First-principles data

PET-OMAD-S (machine-learned potential) run on Li2F (#164), -1.6% [11-20] uniaxial strain finished: atomic volume = 11 Å^3/atom
PET-OMat-S (machine-learned potential) run on In2GaAlP4 (#156), in the In2GaAlAs4 lattice finished: bulk elastic modulus = 36 GPa
r²SCAN run on SnGeC (#44) finished: atomic volume = 17 Å^3/atom
PBE run on Na2F (#164) (remark: doubtful: the cell isn't fully relaxed) finished: atomic volume = 20 Å^3/atom
MACE-MPA-0 (machine-learned potential) run on WMo3N4 (#187) finished: atomic volume = 10 Å^3/atom
PBEsol run on Hf2V3N5 (#166), +1.6% isotropic strain within the (0001) plane finished: strain component in the direction normal to (0001) = -1.522 %
PBE run on MnFePt3Ni3 (#115) finished: atomic volume = 13 Å^3/atom
r²SCAN run on WMoO6, 2D sheet, uniaxially strained by +2.4% along a shortest lattice vector (remark: doubtful) finished: ionization energy = 8.4 eV
r²SCAN run on CsCl-type RhAl, under 10 GPa finished: density of states within about 0.2 eV of the Fermi energy = 0.218 states/eV per atom, mean Fermi speed = 6.503 10⁵ m/s, Tm = 3184 K; vs observed: RhAl (Pm-3m) at ambient pressure: melting point = 2333 K (phase-diagram study by thermal analysis)
PBE run on TaZn2 (#227), -1% [111] uniaxial strain finished: cell parameter a = 7.087 Å, calculated density = 11.64 g/cc, mean nearest-neighbour distance = 2.639 Å, shortest Zn nearest-neighbour distance = 2.495 Å, longest center-to-vertex distance in the Zn coordination polyhedron = 2.516 Å, mean ε_trans = 0.255 %
GW (G0W0 from PBE) run on WSSe (#187), -1% isotropic strain within the (0001) plane (remark: doubtful) finished: theoretical energy gap = 1.3 eV; vs observed: WSSe (P3m1): optical gap = 1.9 eV (film, 1 layer, 0 K, photoluminescence)
PBEsol run on FeCuBC (#38) (remark: not the ground state) finished: ΔEf = 0.3 eV per atom
rSCAN run on LiCdCoF6 (#163), without spin polarization (remark: doubtful: it includes the strain energy of another functional's geometry) finished: ΔE vs. the FM-initialized calculation = -305.1 meV per Co atom
PBEsol run on Fe2GeS2Se (#7), -2.4% [001] uniaxial strain finished: longest center-to-vertex distance in the S coordination polyhedron = 2.358 Å, mean ε_trans = 0.444 %
PBE run on Ta5VC6 (P-3m1), +3% uniaxial strain along [11-20] finished: density of states within about 0.4 eV of the Fermi energy = 0.379 states/eV per atom, E_strained − E_unstrained = 13.40 meV/atom, uniaxial tensile stress (negative in compression) = 13.58 GPa
PBE run on HfTiSi2O8 (#6), -1% isotropic strain within the (001) plane finished: atomic volume = 10 Å^3/atom
LDA run on CoBr2, 2D sheet finished: lowest optical phonon frequency at Γ (imaginary shown as negative) = 92.03 cm⁻¹
WC run on VSnSe4, 2D sheet, uniaxially strained in-plane by -2%, normal to a shortest lattice vector (remark: doubtful) finished: degree of spin polarisation around EF = 58.88 %, largest atomic spin magnetic moment = 1.136 Bohr magnetons
r²SCAN run on H4MgCdO4, 2D sheet, under an in-plane biaxial strain of +2% finished: E_strained − E_unstrained = 3.318 meV/atom, mean in-plane 2D stress (positive = tensile) = 1.578 N/m
HSE06@PBE run on HfZrSe4 (#125) finished: theoretical energy gap = 1.3 eV
PBE run on CdS (P63mc), at 4.5 GPa finished: atomic volume = 24 Å^3/atom; vs observed: CdS (F-43m) at ambient pressure: volume = 24.81 Å³/atom (diffraction)
rigid-ion Morse (force field) run on alpha-quartz SiO2 (#152), +1.5% isotropic strain within the (0001) plane finished: atomic volume = 13 Å^3/atom; vs observed: unstrained SiO2 (P3221): volume = 12.55 Å³/atom (diffraction)
r²SCAN run on W6Ir5Pt (Pmm2), at 2.5 GPa finished: theoretical energy gap = 0.0 eV
PBEsol run on CaCdAl (P-62m) finished: ΔEf = -0.2 eV per atom